Calculated properties

ClNdO<sub>4</sub>Y<sub>2</sub> [P4/mmm, No. 123]; HSE06; largest spin moment on one atom 2.825 μB
Ag<sub>4</sub>Co<sub>3</sub>IrTe<sub>8</sub> [R-3m, No. 166], -2% biaxial strain in the (0001) plane; r²SCAN; lattice constant a 7.572 Å; lattice constant c 24.08 Å; density 7.587 g/cm³; mean distance to the nearest neighbour 2.581 Å; shortest distance from Ag to its first shell of neighbours 2.668 Å; longest distance from Ag to its first shell of neighbours 2.686 Å
Al<sub>3</sub>Pt<sub>2</sub> [P-3m1, No. 164], -2.4% uniaxial strain along [0001]; HSE06; calculated band gap 0.00 eV
TiPtNiCd [I-4m2]; BEEF-vdW; calculated band gap 0.00 eV
LaPPd<sub>2</sub> [Cmmm, No. 65]; PBEsol; density 8.383 g/cm³; mean distance to the nearest neighbour 2.569 Å; lattice constant a 4.069 Å; lattice constant b 18.53 Å; lattice constant c 4.022 Å; mean distance from the Pd site to its first shell of neighbours 2.440 Å
BiN<sub>2</sub>U<sub>2</sub> [I4/mmm, No. 139], +2.4% biaxial strain in the (001) plane, other dimensions held; PBEsol; calculated band gap 0.00 eV
N<sub>2</sub>VZr [P3m1, No. 156]; PET-OMat-S (machine-learned potential); lowest optical phonon at the zone centre (negative if imaginary) 91.08 cm⁻¹
Cu<sub>2</sub>S<sub>4</sub>Si [I-42m, No. 121]; r²SCAN; density of states within about 0.2 eV of the Fermi level 0.851 states/eV per atom
BiCo<sub>2</sub>GaNb<sub>2</sub> [I-42d, No. 122]; MACE-MPA-0 (machine-learned potential) (remark: without LO-TO splitting); top optical phonon 253 cm-1
Ba<sub>2</sub>HgMgO<sub>4</sub> [P2/m, No. 10]; LDA+U; mean electron mass 0.59 m_e
Ag<sub>8</sub>Sn [I4/mmm, No. 139]; LAK (remark: doubtful: it includes the strain energy of another functional's geometry); energy of formation 0.10 eV/atom
ClCoF [P2<sub>1</sub>/m, No. 11], spins 90° spiral; HSE06; calculated band gap 3.76 eV
Nb<sub>2</sub>O<sub>8</sub>TiW [Cmmm, No. 65]; r²SCAN; density of states within about 0.4 eV of the Fermi level 0.373 states/eV per atom; shear modulus (Hill average) 110.5 GPa; Young's modulus (Hill average) 290.3 GPa; Poisson's ratio (Hill average) 0.314; longitudinal speed of sound in a polycrystal 7.815 km/s; transverse speed of sound in a polycrystal 4.070 km/s
As<sub>2</sub>Bi<sub>2</sub>Hf<sub>3</sub>Ta [P3m1, No. 156], on the lattice of Hf3ZrBi2As2; HSE06; calculated band gap 0.00 eV
Al<sub>2</sub>C<sub>3</sub>V<sub>5</sub> [R-3m, No. 166]; SevenNet-l3i5 (machine-learned potential); lowest optical phonon at the zone centre (negative if imaginary) 57.57 cm⁻¹
ζ′-Au<sub>5</sub>Sn, -3% biaxial strain in the (11-20) plane; PET-MAD-S 1.6 (machine-learned potential); volume 18.4 Å³/atom; vs measured: unstrained Au5Sn (R32): volume = 17.88 Å³/atom (diffraction)
Lu<sub>3</sub>PtRu<sub>2</sub> [P4/mmm, No. 123]; PBEsol; energy of formation -0.68 eV/atom
S<sub>6</sub>SnTiZr [R-3, No. 148], R-3 order with 0% unlike pairs; PET-OMAD-S+D3(BJ) (machine-learned potential) (remark: doubtful: it relaxed to a cell whose proportions differ from the given one's by over 8%); volume 19.6 Å³/atom
cubic CaSiO3 perovskite [Pm-3m], -2.25% biaxial strain in the (001) plane; AM05 (remark: doubtful); hole mass (harmonic mean over directions) 0.870 m_e
Mg2HfPb [P4/mmm]; HSEsol; calculated band gap 0.00 eV
CdMg<sub>4</sub>Se<sub>8</sub>Zn<sub>3</sub> [C2, No. 5], +4.5% uniaxial strain along [001], other dimensions held; mBJ; calculated smallest direct gap 2.935 eV
CuMnNaSe<sub>2</sub> [Cm, No. 8], +0.8% biaxial strain in the (001) plane; r²SCAN; lattice constant a 7.141 Å; lattice constant b 4.125 Å; lattice constant c 7.105 Å; density 4.751 g/cm³; mean distance to the nearest neighbour 2.584 Å; shortest distance from Cu to its first shell of neighbours 2.502 Å
F<sub>3</sub>GaV [Pm-3m, No. 221], +1% biaxial strain in the (001) plane; r2SCAN+rVV10; largest spin moment on one atom 2.360 μB; energy relative to the unstrained cell 1.681 meV/atom; mean in-plane stress, positive in tension 1.915 GPa
Lu3ScSb4 [Pm-3m], +1.5% uniaxial strain along [111]; PBEsol; uniaxial stress, positive in tension 0.531 GPa